DFT results

At the optB88-vdW level, Ga substituting for Si in tetragonal WSi2 (space group I4/mmm) (1 in 18) (remark: doubtful: it includes the strain energy of another functional's geometry) shows a ΔE$_{sub}$ of 0.3 eV.

According to WC, NiCo$_2$Fe$_3$ (space group P2/m) has a calculated bandgap energy of 0.0 eV.

According to rev-vdW-DF2, HfZrN2 (space group Pmmn) has an electronic density of states near the Fermi level (within about 0.2 eV) of 0.236 states/eV per atom.

Experimentally, MoTe2 (P63/mmc) has an electron affinity of 4.14 eV (film, 5.6 nm, UPS valence edge combined with the Tauc gap). At the rSCAN level, an isolated sheet of 3R-molybdenum(IV) telluride (space group R3m) (3 ML) (remark: doubtful) shows a conduction band minimum below the vacuum level of 4.1 eV.

At the DFT-r2SCAN level, the (100) surface of θ-Al2O3 (space group C2/m) (5.8 Å film) shows a VBM depth below vacuum of 7.3 eV.

At the vdW-DF-cx level, PdTa$_2$Se$_6$ (space group C2/m) shows an electronic density of states near the Fermi level (within about 0.2 eV) of 0.145 states/eV per atom.

According to DFT-PBE, a (100)-oriented Na$_3$HF$_2$ surface (space group C2/m) (15.1 Å thick film) has a VBM depth below vacuum of 4.5 eV.

At the DFT-PBE level, a (010)-oriented Si$_3$Ge$_2$Sn surface (space group Imm2) (d$_{slab}$ = 4.0 Å, hydrogen termination) (remark: doubtful: it includes the strain energy of another functional's geometry) shows an E$_{surf}$ with the bulk solid and H$_2$ molecules as reference states of 0.201 J/m².

According to DFT-PBEsol, the (010) surface of HfZrNiP (space group P21/m) (5.4 Å film) (remark: doubtful: it includes the strain energy of another functional's geometry) has an E$_{surf}$ of 2.3 J/m².

At the MACE-MPA-0+D3(BJ) (machine-learned potential) level, a (11-20)-oriented 15R-zinc monosulfide surface (3.8 Å thick film) shows an E$_{surf}$ of 0.6 J/m².

At the r2SCAN+D3(BJ) level, B replacing Si (site 2 of 2) in Ge$_3$Si$_3$N$_8$ (space group C2) (1 of 6 replaced) (remark: doubtful: it includes the strain energy of another functional's geometry) shows a ΔE$_{sub}$ of 3.2 eV.

At the DFT-PBE level, P replacing O (site 2 of 2) in TiHfSi$_2$O$_8$ (space group I-4m2) (1 of 24 replaced) shows a lattice parameter a of 6.561 Å, a length of lattice vector c of 6.143 Å, an average distance from the dopant site to its nearest neighbor of 2.111 Å and a ΔV$_{atom}$/V$_{atom}$ of 4.500 %.

According to AM05, Zn replacing Ni in CuAl2-type NiTa$_2$ (space group I4/mcm) (1 of 8 replaced) has an electronic density of states near the Fermi level (within about 0.4 eV) of 0.915 states/eV per atom.

At the DFT (LDA) level, a sheet of InTe (space group R3m) (1 layer) shows a directional harmonic mean hole mass ⟨1/m$_h$*⟩⁻¹ of 3.139 m0.

As measured, AlPO4 (P3221) has a volume of 12.88 Å³/atom (298 K, diffraction). According to MACE-MPA-0 (machine-learned potential), aluminium orthophosphate (space group P2$_1$) has an average volume per atom of 16 Å3/atom.

According to DFT-PBE, TaMoO$_4$ (space group P-42$_1$m) has an average volume per atom of 12 Å3/atom.